Simulation summary

compound	symmetry	system	method	remark	result	measured
HfNF	P-1	-	PET-MAD-S 1.6 (machine-learned potential)	without LO-TO splitting	top zone-centre optical mode 891 cm-1	-
GaAlAs2	Pmn21	(110) surface, 10.8 Å film	DFT (PBEsol)	-	CBM depth below vacuum 4.00 eV	-
tetragonal WSi2(001) slab	I4/mmm	15.6 Å slab	DFT (PBEsol)	-	electronic density of states near the Fermi level (within about 0.2 eV) 0.365 states/eV per atom	-
TaSTe	I-4m2	neutral point defect Va_{Te}, vs. pure elements, 24 atoms/cell	DFT (PBEsol)	-	E_form 1.44 eV	-
zincblende ZnS	F-43m	neutral point defect Va_{Zn}, 32-atom host supercell	DFT-LDA	doubtful: the moment doesn't fit the electron count, so bands are partly filled on this k-mesh	net μ_spin per cell 0.554 μB; highest spin moment of any atom 0.081 μB	-
ordered YTa0.5Nb0.5O4	C2	point defect Br_{O} (site 1 of 4), substitution level 1/16	r²SCAN+rVV10	-	net μ_spin per cell 1 μB; highest spin moment of any atom 0.364 μB	-
Si2GeO6	C2	-	DFT (PBEsol)	-	ΔH_mix relative to SiO2 (P3121) and GeO2 (P3121) 10.20 meV atom⁻¹	-
SnGe2S5Se	-	isolated sheet	revPBE	doubtful	IP 6.27 eV	-
hexagonal close-packed Pd(0001) slab	-	13.9 Å slab	DFT (PBE)	-	surface energy γ 1.25 J/m2	Pd (fcc, Fm-3m): mean surface energy 2.1 J/m²
Ca4Al6O13	I-43m	neutral point defect Va_{O} (4-fold site), vs. pure elements, 46 atoms/cell	DFT (PBE)	-	E_form 5.80 eV	-
ordered Ta0.5Nb1.5Mo(11-20) slab	P-3m1	4.6 Å slab	SevenNet-0 (machine-learned potential)	-	surface energy γ 2.41 J/m2	-
BaCaZr2O6	I-42m	-	MACE-MPA-0 (machine-learned potential)	-	formation enthalpy -3.35 eV/atom	-
CoCuAl(110) slab	F-43m	7.9 Å slab	DFT (PBEsol)	doubtful: it includes the strain energy of another functional's geometry	surface energy γ 1.37 J/m2	-
HfTaC2(11-20) slab	R-3m	6.4 Å slab	DFT (PBEsol)	-	⟨dNN⟩ 2.111 Å; film thickness measured between the outermost atomic centers 4.723 Å; min. internuclear distance 2.047 Å	-
Bi4Sb2Te9	-	neutral Bi-on-Te antisite (next to 3 Bi) in a sheet, 30-atom cell	DFT-LDA	doubtful	electron work function 5.41 eV	-
InN	F-43m	(110) surface, 3.6 Å film	RPBE	-	IP 5.29 eV	-
Cs3Rb3Cl3IBr2	Cmm2	neutral Cs vacancy (next to 2 Br, 4 Cl, 4 Cs, 2 I and 2 Rb), 36-atom cell	RPBE	-	net μ_spin per cell 0.989 μB; highest spin moment of any atom 0.194 μB	-
ordered Sn0.125Ge0.25Si0.625	R3m	neutral point defect Sn_{Si} (site 1 of 5), vs. pure elements, 32 atoms/cell	MACE-MPA-0 (machine-learned potential)	-	E_form 0.33 eV	-
ordered Sn0.4Ge0.6Se0.2Te0.8(010) slab	Cm	8.5 Å slab	hybrid DFT (HSE06)	doubtful: the k-mesh, or the interpolation on it, may be too coarse	theoretical min. direct gap 0.991 eV	-
MgCd2ZnS4	Cm	(010) surface, 6.0 Å film	PET-OMAD-S+D3(BJ) (machine-learned potential)	-	surface energy γ 0.69 J/m2	-
TaWSe4	P-6m2	-	DFT (PBE)	-	electronic density of states near the Fermi level (within about 0.4 eV) 0.368 states/eV per atom	-
Sb2SeTe2	R-3m	sheet, 2 layers	SevenNet-0+D3(BJ) (machine-learned potential)	-	cleaving energy 0.52 J/m2	-
ordered Al0.5In0.5N	R3m	-	HSE06+D3(BJ)-ATM	-	theoretical band gap Eg 1.94 eV	Al0.5In0.5N (alloy, wurtzite, P63mc): optical gap 2.56 eV (film, sputtered on sapphire, degenerate n-type 10^20-10^21 cm-3, Burstein-Moss shifted)
cubic antiperovskite Ca3PbO	-	-	DFT (PBEsol)	-	atomic volume 22.2 A^3/atom	volume 22.77 Å³/atom (diffraction)
ZnSe	P6422	neutral point defect Se_{i}, 24-atom host supercell	r²SCAN0	-	theoretical width of the largest electronic gap close to EF 1.720 eV; theoretical energy of the lowest unoccupied state relative to the highest occupied state 1.720 eV	undoped ZnSe (zincblende, F-43m): band gap 2.67 eV
CSi3(11-20) slab	P3m1	5.1 Å slab	DFT (PBEsol)	-	electronic density of states near the Fermi level (within about 0.2 eV) 0.113 states/eV per atom	-
InGaNSb(11-20) slab	P3m1	3.9 Å slab	DFT (PBE)	-	CBM depth below vacuum 3.24 eV	-
hexagonal Y2O3(11-20) slab	P-3m1	9.2 Å slab	MACE-MPA-0 (machine-learned potential)	-	surface energy γ 1.37 J/m2	Y2O3 (cubic, Ia-3): mean surface energy 1.66 J/m² (surface enthalpy)
ordered Ga0.2Al0.8P0.8As0.2	R3m	-	SCAN	-	theoretical min. direct gap 2.173 eV	-
Na2Ag3Cl5(010) slab	C2/m	3.9 Å slab	PBE+D3	doubtful: it includes the strain energy of another functional's geometry	surface energy γ 0.48 J/m2	-
Mg3Zn2O5	Immm	(010) surface, 6.4 Å film	PBE+D3(BJ)	-	CBM depth below vacuum 2.87 eV	-
ordered Ge0.875Si0.125	P3m1	point defect P_{Si}, substitution level 1/4	DFT (PBEsol)	-	a-axis length 4.005 Å; unit-cell parameter c 13.01 Å; average nearest-neighbor distance at the 4-coordinate dopant site 2.442 Å; change in cell volume per atom 0.279 %	-